Computed values

Task: estimate the r²SCAN + spin-orbit coupling result for orthorhombic Ca4BiNTe (space group No. 63) (remark: The undoped crystal's own electrons and holes change the coefficient by 10 μV/K or more up to 10¹⁸ per cm³ at 900 K, and the second set's often at heavier doping and lower temperature too. Those values hang on the gap, and on giving electrons and holes the same relaxation time. r2SCAN usually makes a gap too narrow. HSE06 gives these bands a gap of 0.87 eV).
Answer: ratio of a-axis electrical conductivity to relaxation time at 300 K without doping 7.7e-06 ×10¹⁸ per Ω m s, ratio of a-axis electrical conductivity to relaxation time at 600 K without doping 0.0076 ×10¹⁸ per Ω m s, ratio of a-axis electrical conductivity to relaxation time at 900 K without doping 0.10 ×10¹⁸ per Ω m s, intrinsic electrical conductivity in the b direction divided by the relaxation time at 300 K 6.7e-06 ×10¹⁸ per Ω m s, intrinsic electrical conductivity in the b direction divided by the relaxation time at 600 K 0.0057 ×10¹⁸ per Ω m s and intrinsic electrical conductivity in the b direction divided by the relaxation time at 900 K 0.069 ×10¹⁸ per Ω m s

Q: What does HSE06 + spin-orbit coupling give for hole transport in rhombohedral alite (C3S)?
A: The thermopower at 600 K for a doping level of 1e+18 cm⁻³ is 735 μV K⁻¹, the thermopower at 600 K for a doping level of 1e+19 cm⁻³ is 536 μV K⁻¹, the thermopower at 600 K for a doping level of 1e+20 cm⁻³ is 337 μV K⁻¹ and the thermopower at 600 K for a doping level of 1e+21 cm⁻³ is 131 μV K⁻¹.

Q: What does r²SCAN+rVV10 give for Ag2InGaSe4 (space group I-4) (at 300 K)?
A: The phonon frequency below which 50% of the heat is carried is 32 cm-1 and the phonon frequency below which 90% of the heat is carried is 88 cm-1.

Task: estimate the DFT-r2SCAN result for cubic Ag3Sn2Ge3P6 (space group No. 217).
Answer: average volume per atom 20.9 Å3/atom
In the lab, it shows a volume of 20.26 Å³/atom (diffraction).